First-principles data

Task: estimate the r²SCAN+D3(BJ)-ATM+SOC result for RaAlInBr6 [R3].
Answer: calculated Eg 3.65 eV

Task: estimate the PBEsol+DMFT result for LiVCoAl [F-43m] (+1.2% biaxial strain in the (001) plane).
Answer: largest persistent d-electron local moment in the paramagnet 0.083 Bohr magnetons and largest instantaneous d-shell magnetic moment 1.946 Bohr magnetons

Task: estimate the r²SCAN+D3(BJ) result for Re4S5Se3 [P3m1] (on the lattice of W4S5Se3) (remark: doubtful: the cell isn't fully relaxed).
Answer: net magnetization 0.26 μB per atom

Task: estimate the DFT (r2SCAN) result for In2GaAl2Sb5 [R3m].
Answer: lowest optical-branch frequency at the BZ center (negative for an imaginary mode) 29.02 cm⁻¹, orientation-averaged phonon thermal conductivity at 300 K 14.21 W m⁻¹ K⁻¹, basal-plane (⊥ c) lattice thermal conductivity at T = 300 K 16.70 W m⁻¹ K⁻¹ and average lattice thermal conductivity of the isotopically pure crystal at 300 K 14.41 W m⁻¹ K⁻¹

Q: What does TPSS give for Mg3Hf3NiPd5 [Cmm2]?
A: The density of states within about 0.4 eV of the Fermi energy is 0.602 states/eV per atom.

Task: estimate the DFT (PBEsol) result for BaPdS2O6 [C2/c].
Answer: polycrystalline transverse sound velocity 1.854 km/s and Debye temperature from elastic wave velocities 245.3 K

Q: What does optB86b-vdW give for 2H-WS2 [P63/mmc] (+1% uniaxial strain along [1-100])?
A: The calculated smallest valence-to-conduction band gap at the same k-point is 1.759 eV.
Experiment gives unstrained WS2 (P63/mmc) a smallest direct gap of 2.0 eV (300 K, A exciton transition energy, exciton binding not added).

Task: estimate the DFT (LDA) result for Y4Se3SCl4 [Fmm2] (remark: doubtful).
Answer: hole effective mass (harmonic mean over directions) 0.720 m0

Task: estimate the DFT (r2SCAN) result for ZnVF6 [P312].
Answer: enthalpy of formation -2.90 eV per atom

Q: What does DFT (PBEsol) give for Al4P3Sb [Amm2]?
A: The lowest optical-branch frequency at the BZ center (negative for an imaginary mode) is 54.32 cm⁻¹, the orientation-averaged phonon thermal conductivity at 300 K is 28.14 W m⁻¹ K⁻¹ and the average lattice thermal conductivity of the isotopically pure crystal at 300 K is 28.47 W m⁻¹ K⁻¹.

Q: What does DFT (PBEsol) give for TaWTi2C4 [Pmm2]?
A: The density of states within about 0.2 eV of the Fermi energy is 0.815 states/eV per atom, the shear modulus (VRH average) is 101.2 GPa, the Young's modulus (Voigt–Reuss–Hill average) is 270.2 GPa, the Hill-averaged Poisson ratio is 0.335, the longitudinal sound speed in the polycrystalline material is 6.432 km/s and the polycrystalline transverse sound velocity is 3.201 km/s.

Task: estimate the r²SCAN+D3(BJ) result for Sr3GeO5 [P-43m] (at 20 GPa).
Answer: mean atomic volume 14.2 Å^3/atom

Q: What does PET-OMat-S (machine-learned potential) give for Ga3SbTe2 [P-3m1] (remark: without LO-TO splitting)?
A: The highest-frequency Γ mode without LO–TO splitting is 145 cm⁻¹.

Task: estimate the PET-MAD-S 1.6 (machine-learned potential) result for ordered In0.25Al0.75Sb [R3m].
Answer: lowest optical-branch frequency at the BZ center (negative for an imaginary mode) 31.93 cm⁻¹

Task: estimate the SevenNet-0 (machine-learned potential) result for Ge3CO8 [C2].
Answer: lowest optical-branch frequency at the BZ center (negative for an imaginary mode) 43.55 cm⁻¹

Task: estimate the hybrid DFT (HSE06) result for CrIn2SbO8 [Cmmm] (on the lattice of MoIn2SbO8).
Answer: largest on-site spin moment 1.140 Bohr magnetons

Task: estimate the DFT (r2SCAN) result for HfZrMoCu [F-43m].
Answer: density of states within about 0.2 eV of the Fermi energy 0.672 states/eV per atom, Fermi-surface average of vF 4.325 10⁵ m/s, intraband plasma frequency ωp (isotropic average) 4.700 eV and ρ0λ averaged over transport directions 10.67 10⁻¹⁶ Ω m²

Task: estimate the hybrid DFT (HSE06) result for GaAl4N2P3 [I-4m2] (-0.8% biaxial strain in the (001) plane).
Answer: calculated Eg 0.48 eV

Task: estimate the DFT (r2SCAN) result for Be2Zn3Se4Te [R3m] (-1% biaxial strain in the (11-20) plane) (remark: without LO-TO splitting).
Answer: highest-frequency Γ mode without LO–TO splitting 547 cm⁻¹

Q: What does DFT (PBEsol) give for CaNa2SiSTe3 [Cm] (remark: doubtful)?
A: The direction-averaged optical dielectric constant is 6.843 and the direction-averaged n(0) is 2.616.

Task: estimate the DFT (r2SCAN) result for KCe2FeO6 [R-3] (remark: without LO-TO splitting).
Answer: highest-frequency Γ mode without LO–TO splitting 591 cm⁻¹

Task: estimate the DFT (r2SCAN) result for CrB4 [Immm] (-1.6% uniaxial strain along [100]).
Answer: unit cell dimension a 2.803 Å, length of lattice vector b 4.746 Å, unit-cell parameter c 5.469 Å, density 4.348 g/cm³, mean nearest-neighbour distance 1.794 Å and d_min(B–first shell) 1.720 Å
Experiment gives CrB4 (Immm) a = 2.872, b = 4.748, c = 5.486 Å (293 K, diffraction, on the paper's own axes). Experiment gives unstrained CrB4 (orthorhombic, Pnnm) a density of 4.25 g/cm³.

Q: What does DFT (r2SCAN) give for AlB3N4 [P-43m] (-1.5% uniaxial strain along [110], other dimensions held)?
A: The calculated smallest valence-to-conduction band gap at the same k-point is 4.038 eV.

Task: estimate the r²SCAN-L result for Nb2B3 [Imm2].
Answer: enthalpy of formation -0.55 eV per atom